Simulation summary

Compound & Symmetry & System & Method & Remark & Result & measured \\
\hline
CrB-type YSi & - & - & r2SCAN & - & ΔH$_f$ -0.90 eV/atom & formation enthalpy -135 kJ/mol (298 K) \\
BaMg$_2$Ag$_3$ & I4/mmm & - & r2SCAN & - & mass density 5.33 g cm⁻³; formation energy ΔE$_{cp}$ relative to the most competing phases 143 meV atom⁻¹; energy of cohesion 2.44 eV/atom; total DOS at the Fermi energy 0.52 per eV per atom & - \\
Si: silicon with 1 C and 2 Si added, structure 563011 & - & - & our DFT code (PBEsol) & - & energy referenced to the starting point -2.46 eV & - \\
Mg$_2$InNbO$_6$ & P-1 & - & r2SCAN+rVV10 & - & computed band gap E$_g$ 3.52 eV & - \\
BaRh$_2$P$_2$ & I4/mmm & - & PBE & - & net magnetic moment μ 0.00 μB/atom & - \\
famatinite Cu3SbS4 & I-42m & - & r2SCAN+rVV10 & - & ΔH$_f$ -0.31 eV/atom & formation enthalpy -248 kJ/mol (powder, 298 K, EMF) \\
Th$_5$Pb$_4$ & P6$_3$/mcm & - & r2SCAN & - & ΔH$_f$ -0.50 eV/atom & - \\
4H polytype of SiC containing 10^20.3 Al dopant atoms/cm³ after growth at 2100 °C in a 10^−1 bar hydrogen ambient with anion share 0.9 & - & - & HSE06 defect energies in mass action & hydrogen from H2 or its compound with the anion, whichever gives it the lower chemical potential & log10 of the free hole concentration p in cm⁻³ 19.37; log₁₀ of the solute saturation concentration in cm⁻³ 20.18; supersaturation Δμ 0.109 eV & - \\
KBaScGe$_2$O$_7$ & P-1 & - & r2SCAN & - & volume per atom 14.4 Å³/atom & - \\
pyrite-type ZnS$_2$ & - & - & r2SCAN & - & volume per atom 17.5 Å³/atom & - \\
InP on −1.2%-strained GaIn$_3$As$_4$ (cation first) & - & - & HSE06 with PBE spin-orbit shift and PBE potential alignment & positive if it keeps its carrier in the second material & valence-band offset ΔE$_v$ 0.399 eV; CBM offset 0.485 eV & - \\
TlAlO$_2$ & R32 & (0001) surface & r2SCAN & - & ionization energy (IE) calculated with a semilocal XC functional 5.22 eV; χ (semilocal DFT) 2.21 eV & - \\
Sr$_2$PtAu & Fm-3m & - & r2SCAN & - & ΔH$_f$ -0.80 eV/atom & - \\
SrOsO$_5$ & P2$_1$/c & gap: G0W0 & the Bethe-Salpeter equation (on r2SCAN's bands) & - & BSE binding energy of the lowest singlet exciton 1.392 eV; E(first bright exciton) − E(S$_1$) 672 meV; E(first non-dark singlet) − E(S$_1$) 94 meV; total oscillator strength of the lowest bright exciton 0.24 per nm³; oscillator strength f of the lowest-energy bright exciton, maximized over light polarization 0.7 per nm³; energy of the lowest singlet exciton relative to the lowest triplet 1192.3 meV & - \\
Rb$_2$Li$_3$InO$_4$ & Ibam & - & r2SCAN & - & net magnetic moment μ 0.00 μB/atom & - \\
Ir$_2$BeB$_2$ & P6$_3$/mmc & - & r2SCAN & - & net magnetic moment μ 0.00 μB/atom & - \\
CFI polymorph of SiO$_2$ under 1 bar at 380 K & - & binary SF$_6$/N$_2$, feed y_SF$_6$ = 10%, p$_{des}$ = 0.02 bar & VASP (PBE-D3) & - & share released 49.6 % & - \\
LiBaIr & P63/mmc & (0001) surface & PBE & - & E$_{surf}$ 0.90 J/m^2 & - \\
ZrGe$_2$ & Cmcm & - & BEEF-vdW & - & ΔH$_f$ -0.55 eV/atom & - \\
CaMgSi & P63/mmc & - & r2SCAN & - & net magnetic moment μ 0.00 μB/atom & - \\
ScIrSb & F-43m & - & r2SCAN & - & ΔH$_f$ -0.97 eV/atom & - \\
SrGaSnH & P3m1 & - & a learned potential, on slabs that it relaxed and DFT didn't & - & Wulff-averaged surface energy from slabs optimized by a machine learning interatomic potential without DFT relaxation 0.86 J/m^2; area fraction of the dominant facet family in the Wulff shape (MLIP-relaxed slabs, no DFT relaxation) 33 %; Wulff shape flatness (MLIP-relaxed slabs, no DFT relaxation) 1.06; elongation of the Wulff construction from slabs optimized with a machine learning interatomic potential but not with DFT 1; equilibrium morphology sphericity (slabs optimised by ML potential, not by DFT) 0.96 & - \\
KBaScSi$_2$O$_7$ & P2$_1$/m & - & r2SCAN & - & net magnetic moment μ 0.00 μB/atom & - \\
H|Ge1Si1Ge3|H at −1.5% strain with 15×10¹² electrons per cm² & - & - & VASP (PBE, rigid bands) & - & Stark-effect gap shift ΔE$_g$ -111 meV & - \\
ThHCl & R-3m & - & r2SCAN+rVV10 & - & computed band gap E$_g$ 0.00 eV & - \\
TlIrS$_2$ & R-3m & - & r2SCAN+rVV10 & - & ΔH$_f$ -0.44 eV/atom & - \\
SrO$_2$ & I4/mmm & - & r2SCAN & - & volume per atom 13.9 Å³/atom & volume 13.76 Å³/atom (diffraction) \\
ZrN/2.3 nm HfO$_2$/0.7 nm SiO$_2$ (cap plane: 2 Al, O-plane vacancies: 3, contact-plane vacancies: 4, 2nd plane: 1 O) & - & - & PBEsol & - & separation work 7.05 J/m^2 & - \\
rhombohedral B6 Dy1 Ni12 & R3̄m & - & r2SCAN & - & ΔH$_f$ -0.40 eV/atom & - \\
Be–O in 6 nm of Ga17In19N36 & - & - & VASP (PBE+U) & - & E$_t$ − E$_v$ 0.1694 eV & - \\
AlRh$_7$V$_8$O$_{32}$ & C2/m & - & r2SCAN & - & net magnetic moment μ 0.00 μB/atom & - \\
F–Si–O–Si(O)–F dimer structure under +1% strain & - & - & Quantum ESPRESSO (PBE, equivalent core) & - & O 1s XPS peak shift -0.31 eV; Si 2p binding energy shift of the right atom 2.43 eV & - \\